We ran GGA-PBEsol on a neutral sodium-on-tin antisite (site 1 of 2) in rhombohedral NaLiSn<sub>2</sub>Br<sub>6</sub> [R3] (30-atom cell, from the pure elements) and found that its formation energy E<sub>f</sub> is -0.92 eV.
When a (001) film of HfGe (about 10 Å thick, with Pb for the outermost Ge) is calculated with DFT-LDA, the N(E) within ~0.2 eV of E<sub>F</sub> is 0.625 states/eV per atom.
When the (010) monoclinic MgZn<sub>2</sub>Te<sub>3</sub> surface [Cc] (6.6 Å film) is calculated with r²SCAN, the VBM depth below vacuum is 5.51 eV.
We ran vdW-DF-C09 on calcium-site yttrium in tetragonal Ca<sub>2</sub>RuIr<sub>3</sub>Si<sub>4</sub> [P-4m2] (1 in 8) and found that its N(E) within ~0.4 eV of E<sub>F</sub> is 0.462 states/eV per atom.
We ran HISS+SOC on a slab model of the (110) surface of Zr<sub>4</sub>NS (about 8 Å thick ({100} on the underlying tetragonal axes), with Se for the outermost S) and found that its N(E) within ~0.2 eV of E<sub>F</sub> is 0.664 states/eV per atom.
When PtZn8 [I4/mmm] is calculated with GGA-PBEsol, the N(E) within ~0.4 eV of E<sub>F</sub> is 0.260 states/eV per atom.
When tetragonal Cs<sub>2</sub>ZnCdAs<sub>2</sub> [P-4m2] is calculated with GGA-PBEsol, the θ<sub>D</sub>^el is 161.4 K.
We ran GGA-PBEsol on a P substitutional on Te (PTe) in cubic Ir2AuTe4 [Fd-3m] (1 of 32 replaced) and found that its energy of substitution is 0.17 eV.
When undoped ZnGeP2 (I-42d) is measured, the band gap is 2.0 eV (single crystal, absorption edge and electroreflectance). We ran GGA-PBEsol on phosphorus-site selenium in chalcopyrite-type ZnGeP<sub>2</sub> (1 in 16) and found that its calculated largest eigenvalue gap in the neighborhood of the Fermi level is 0.627 eV and its calculated electronic gap between occupied and empty levels is 0.000 eV.
We ran HSE on aluminum-site gallium in tetragonal HfRhPtAl [I-4m2] (1 in 8) and found that its N(E) within ~0.4 eV of E<sub>F</sub> is 0.153 states/eV per atom.
We ran HSEsol on FeIrCo4 [Pmmm] (remark: not the ground state) and found that its calculated energy gap is 0.00 eV.
When monoclinic TiSnSSe<sub>3</sub> [Pm] is calculated with r2SCAN+D3(BJ), the mean atomic volume is 23.7 A^3/atom.
When the (010) monoclinic Pb<sub>4</sub>SSe<sub>3</sub> surface [C2/m] (8.6 Å film) is calculated with SCAN, the electron affinity (EA) is 3.43 eV.
When a neutral boron vacancy in rhombohedral CoGaB<sub>2</sub>O<sub>6</sub> [R-3] (40-atom cell) is calculated with r²SCAN, the average outward movement of the atoms coordinating the defect site is 0.119 angstrom and the maximum displacement of a host atom from its unrelaxed position is 0.175 angstrom.
When tetragonal NbAlC [P4/nmm] is calculated with PET-OMAD-S (machine-learned potential) (remark: doubtful: the cell is unstable against strain in DFT), the bulk modulus B<sub>0</sub> is 155 GPa.
We ran r²SCAN on the (100) orthorhombic CsPbI<sub>3</sub> surface [Cmcm] (9.4 Å film) and found that its electron affinity (EA) is 3.12 eV.
When rhombohedral Pb<sub>3</sub>SnSeTe<sub>3</sub> [R3m] is calculated with r2SCAN+rVV10, the calculated largest eigenvalue gap in the neighborhood of the Fermi level is 0.638 eV and the calculated electronic gap between occupied and empty levels is 0.638 eV.
We ran DFT-LDA on a neutral N interstitial in ScInN2 [C2/c] (32-atom cell, from the pure elements) (remark: doubtful: it includes the strain energy of another functional's geometry) and found that its formation energy E<sub>f</sub> is 2.51 eV.
When palladium-site arsenic in tetragonal PdNiGe [P4/nmm] (1 in 8) is calculated with DFT-LDA, the N(E) within ~0.4 eV of E<sub>F</sub> is 0.356 states/eV per atom.
We ran HSEsol on orthorhombic Ir<sub>3</sub>Ni [Pmmm] and found that its calculated energy gap is 0.00 eV.
When the (001) orthorhombic CoGa<sub>2</sub> surface [Cmcm] (12.1 Å film) is calculated with HSE, the WF is 4.08 eV.
When oxygen-site hydrogen (2-fold site) in trigonal Rb<sub>3</sub>NaW<sub>2</sub>O<sub>8</sub> [P-3m1] (1 in 16) is calculated with r²SCAN, the lattice parameter a is 6.183 angstrom, the c is 7.854 angstrom, the average distance from the dopant site to its nearest neighbor is 1.795 angstrom and the volumetric strain based on volume per atom is 0.780 %.
When orthorhombic ZrNiIr [Imma] is calculated with DFT-LDA, the calculated energy gap is 0.00 eV.
We ran r²SCAN on copper-site zinc in tetragonal CuHg<sub>2</sub>GaTe<sub>4</sub> [I-4] (1 in 5) (remark: doubtful) and found that its energy of substitution is -0.22 eV.
We ran r²SCAN on Au substituting for Zn (site 4 of 4) in Zn4STe3 [P3m1] (1 in 16) (remark: doubtful: the moment doesn't fit the electron count, so bands are partly filled on this k-mesh) and found that its total magnetization of the cell is 0.556 μB and its maximum local spin moment is 0.087 μB.
When orthorhombic Al<sub>5</sub>N<sub>3</sub>O<sub>3</sub> [Pmm2] is calculated with r²SCAN, the lattice parameter a is 3.058 angstrom, the cell length b is 9.285 angstrom and the c is 4.369 angstrom.
We ran PET-OMAD-S (machine-learned potential) on monoclinic Zn<sub>4</sub>SnSiGe<sub>2</sub>P<sub>8</sub> [Cm] and found that its arithmetic mean of the Voigt and Reuss shear moduli is 36.67 GPa, its Young's modulus (Voigt–Reuss–Hill average) is 94.46 GPa, its maximum zone-centre vibrational frequency of the computational cell is 479.1 cm^-1, its ΔH<sub>mix</sub> relative to Zn<sub>2</sub>SiGeP<sub>4</sub> (Pm) and Zn<sub>2</sub>SnGeP<sub>4</sub> (Pm) is 1.864 meV per atom, its ν<sub>H</sub> is 0.288 and its polycrystalline longitudinal sound velocity is 5.465 km s⁻¹.
We ran BEEF-vdW on the (100) surface of FeTi2Si2 [P4/mbm] (12.0 Å film) (remark: doubtful: it includes the strain energy of another functional's geometry) and found that its surface energy γ is 2.41 J m-2.
We ran r2SCAN+SOC on orthorhombic Ba<sub>2</sub>PtSi [Amm2] and found that its N(E) within ~0.4 eV of E<sub>F</sub> is 0.576 states/eV per atom.
We ran r²SCAN on titanium-site molybdenum (site 1 of 3) in tetragonal HfTi<sub>3</sub>C<sub>2</sub>N<sub>2</sub> [P4mm] (1 in 12) and found that its lattice parameter a is 3.105 angstrom, its c is 8.691 angstrom, its ⟨d⟩ from the doped site to its 6 NNs is 2.236 angstrom and its volumetric strain based on volume per atom is 0.131 %.
When palladium-site nickel (12-fold site) in tetragonal YPd<sub>5</sub>Al [P4/mmm] (1 in 20) is calculated with HSE, the N(E) within ~0.4 eV of E<sub>F</sub> is 0.251 states/eV per atom.
We ran OFR2 on a neutral magnesium vacancy (site 3 of 3) in orthorhombic Mg<sub>3</sub>PdCu [Cmcm] (30-atom cell) and found that its N(E) within ~0.4 eV of E<sub>F</sub> is 0.356 states/eV per atom.